Calculated properties

MoCu4Al3 (P4/mmm) by DFT (r2SCAN) → volume 13.1 Å³ per atom
Pt5Au (P4/mmm) by SevenNet-0 (machine-learned potential) → volume 16.0 Å³ per atom
ZrNbSb (I4/mmm) by DFT-PBEsol → volume 20.6 Å³ per atom
KInTe2 (I-4m2) by vdW-DF3-opt1 → volume 35.3 Å³ per atom [observed: KInTe2 (I4/mcm): volume = 33.78 Å³/atom (296 K, diffraction)]
Co2InGe2 (P-3m1) by HSE12s+SOC → volume 14.8 Å³ per atom
Au4Si (Im-3m) by DFT-PBEsol → volume 18.9 Å³ per atom
Mo2WRu3Ni6 (C2/m), -1.2% biaxial strain parallel to (001) by vdW-DF2 → volume 13.5 Å³ per atom
K2ScCl5 (P4/mmm) by PET-OMat-S (machine-learned potential) → volume 32.6 Å³ per atom
LaCd2SnGe (I4mm) by r²SCAN-L → volume 25.4 Å³ per atom
ScPdNi4 (F-43m) by SevenNet-0 (machine-learned potential) → volume 13.0 Å³ per atom
MgCd2HgTe4 (P-42m), pressure: 3 GPa by DFT-PBEsol → volume 31.9 Å³ per atom
MnP-type PtGe by PET-OMAD-S (machine-learned potential) → volume 16.1 Å³ per atom [observed: volume = 16.08 Å³/atom (diffraction)]
YTeI (Pmmn) by PET-OMAD-S+D3(BJ) (machine-learned potential) → volume 33.9 Å³ per atom
GaAl3As2Sb2 (Cm) by r²SCAN50 → volume 25.0 Å³ per atom
MgRh2In (Fm-3m) by SG4 → volume 15.4 Å³ per atom
B2AsSb (R3m), +1.6% biaxial strain parallel to (0001) by TM → volume 16.0 Å³ per atom